Calculated properties

Q: What does rev-vdW-DF2 give for NbReS4 [P-6m2]?
A: The average volume per atom is 18.3 A^3/atom.

Q: What does PET-OMAD-S+D3(BJ) (machine-learned potential) give for Cd3ZnTe2Se2 [Amm2]?
A: The average volume per atom is 28.5 A^3/atom.

Task: estimate the rev-vdW-DF2 result for As4SeO [Pc] (at 3 GPa).
Answer: average volume per atom 19.0 A^3/atom

Task: estimate the PBE+D3(BJ) result for Sn2GeSe6 [C2/m] (+1.2% biaxial strain in the (001) plane).
Answer: average volume per atom 25.0 A^3/atom

Experimentally, PtTe2 (P-3m1) has a volume of 24.43 Å³/atom (diffraction).
Task: estimate the vdW-DF result for PtTe2 [P-3m1] (remark: doubtful: it relaxed to a cell whose proportions differ from the given one's by over 8%).
Answer: average volume per atom 28.8 A^3/atom

Task: estimate the PBE result for Sc3Tl [Pm-3m].
Answer: average volume per atom 23.3 A^3/atom

Task: estimate the PET-MAD-S 1.6 (machine-learned potential) result for Ge2Si [C2/m] (+1% biaxial strain in the (001) plane).
Answer: average volume per atom 22.1 A^3/atom

Q: What does PBEsol give for HfZr2Nb2N5 [Immm] (+2% biaxial strain in the (001) plane)?
A: The average volume per atom is 11.4 A^3/atom.